Compound  Symmetry  System  Theory  Remark  Result  measured
Ba2ZnSeO6  Fm-3m  -1.2% biaxial strain in the (001) plane  DFT-HSE06  -  mean atomic volume 13 Å³/atom  -
Sn<sub>2</sub>Ca<sub>6</sub>O  Fm-3m  -  DFT-PBEsol  without LO-TO splitting  top zone-centre optical mode 317 cm⁻¹  -
K4NaLi3S2Se2  Fmm2  -  PET-OMAD-S (machine-learned potential)  -  heat of formation -1.2 eV/atom  -
zincblende HgSe  -  -1% biaxial strain in the (110) plane  PET-OMat-S (machine-learned potential)  -  minimum optical phonon frequency ω<sub>min</sub> at the Γ point (imaginary modes negative) 116.2 cm⁻¹  -
GaV<sub>2</sub>C  P6<sub>3</sub>/mmc  +3% biaxial strain in the (0001) plane  DFT-HSE06  without LO-TO splitting  top zone-centre optical mode 687 cm⁻¹  -
ordered Ga<sub>2.5</sub>Al<sub>0.5</sub>N<sub>2</sub>As  P3m1  -  DFT-PBEsol  -  mean atomic volume 15 Å³/atom  -
Cd4BrCl7  Pm  -  r²SCAN+D3(BJ)  -  electron effective mass m* 0.37 m_e  -
PbSbO<sub>2</sub>Br  Cmcm  -  DFT-PBEsol  -  mean atomic volume 19 Å³/atom  -
Mg<sub>3</sub>N<sub>2</sub>  P6<sub>3</sub>/mmc  +1% biaxial strain in the (0001) plane  PET-MAD-S 1.6 (machine-learned potential)  -  strain energy 2.308 meV atom⁻¹; mean in-plane stress σ<sub>∥</sub> (positive = tensile) 2.921 GPa  -
Sr2AuAs  Fm-3m  -  DFT-PBEsol  -  calculated VBM–CBM gap 0.4 eV  -
IrKS<sub>2</sub>  P-3m1  -  PET-OMat-S (machine-learned potential)  -  c<sub>44</sub> 28.36 GPa; Poisson's ratio ν<sub>H</sub> in the Hill approximation 0.258; speed of sound (longitudinal, polycrystalline) 4.549 km/s; polycrystalline transverse sound velocity 2.598 km/s; Debye temperature Θ<sub>D</sub> from the average sound velocity 312.7 K  -
As<sub>2</sub>O<sub>3</sub>  P31c  -  DFT-r2SCAN  -  c-axis length 5.622 Å; crystal density 4.256 g/cm^3; mean nearest-neighbour distance 1.798 Å; minimum first-shell distance around O 1.795 Å; longest O bond length in the first coordination shell 1.850 Å  As2O3 (arsenolite, Fd-3m): density = 3.89 g/cm³ (molecular As4O6 form)
SnScTe  P4/nmm  +1% biaxial strain in the (001) plane, other dimensions held  DFT-HSE06  -  minimum optical phonon frequency ω<sub>min</sub> at the Γ point (imaginary modes negative) -26.32 cm⁻¹  -
Sn<sub>2</sub>Rh<sub>4</sub>VNb  Cmmm  -  RPA@PBEsol  not the ground state; doubtful: it includes the strain energy of another functional's geometry  ΔE<sub>mix</sub> vs. I4/mmm VRh<sub>2</sub>Sn and I4/mmm NbRh<sub>2</sub>Sn -5.359 meV atom⁻¹  -
CaBa<sub>2</sub>GeTe<sub>4</sub>  P2/m  -  MVS  doubtful  m<sub>h</sub>* (harmonic average over directions) 0.532 m_e  -
TiP<sub>2</sub>O<sub>6</sub>F<sub>2</sub>  P-3m1  -  rVV10  -  mean atomic volume 13 Å³/atom  -
AlGaCu  P4/nmm  -  PET-MAD-S 1.6 (machine-learned potential)  -  minimum optical phonon frequency ω<sub>min</sub> at the Γ point (imaginary modes negative) 117.8 cm⁻¹  -
SnInNi  Ima2  -  DFT (LDA)  doubtful: the cell and its end members may not have kept one structure  ΔE<sub>mix</sub> vs. I4/mcm NiIn<sub>2</sub> and I4/mcm NiSn<sub>2</sub> -21.70 meV atom⁻¹  -
Ba2VO4  I4/mmm  +3% biaxial strain in the (100) plane, other dimensions held  vdW-DF2  -  net magnetic moment μ 0.1 μ_B/atom  -
L12 Ni<sub>3</sub>Ge  -  -  DFT-r2SCAN  -  a-axis length 3.533 Å; crystal density 9.368 g/cm^3; mean nearest-neighbour distance 2.498 Å; minimum first-shell distance around Ni 2.498 Å; longest Ni bond length in the first coordination shell 2.498 Å  a = 3.572 Å
wurtzite BeO  P63mc  -  rVV10  -  mean atomic volume 7 Å³/atom  volume = 6.90 Å³/atom (diffraction)
SnTiScN  P-6m2  -  rSCAN  -  mean atomic volume 16 Å³/atom  -
HfSiO<sub>4</sub>  I4<sub>1</sub>/amd  +2% biaxial strain in the (100) plane  DFT-PBEsol  -  minimum optical phonon frequency ω<sub>min</sub> at the Γ point (imaginary modes negative) 139.2 cm⁻¹; isotropic average of the lattice thermal conductivity tensor at 300 K 13.58 W/m·K; phonon thermal conductivity perpendicular to the c-axis at 300 K 13.36 W/m·K; lattice thermal conductivity κ<sub>L</sub> along c at 300 K 14.02 W/m·K; Tr(κ<sub>L</sub>)/3 at 300 K with zero isotopic mass variance 13.66 W/m·K  unstrained HfSiO4 (I41/amd): thermal conductivity = 11 W/(m K) (polycrystal, 295 K), thermal conductivity = 13.3 W/(m K) (polycrystal, 97.6% dense, 303 K, laser flash and hot disk)
CoRhTa  P6<sub>3</sub>/mmc  +1.5% biaxial strain in the (0001) plane  DFT-r2SCAN  -  electronic density of states near the Fermi level (within about 0.2 eV) 0.945 states/eV per atom; strain energy 10.62 meV atom⁻¹; mean in-plane stress σ<sub>∥</sub> (positive = tensile) 7.993 GPa  -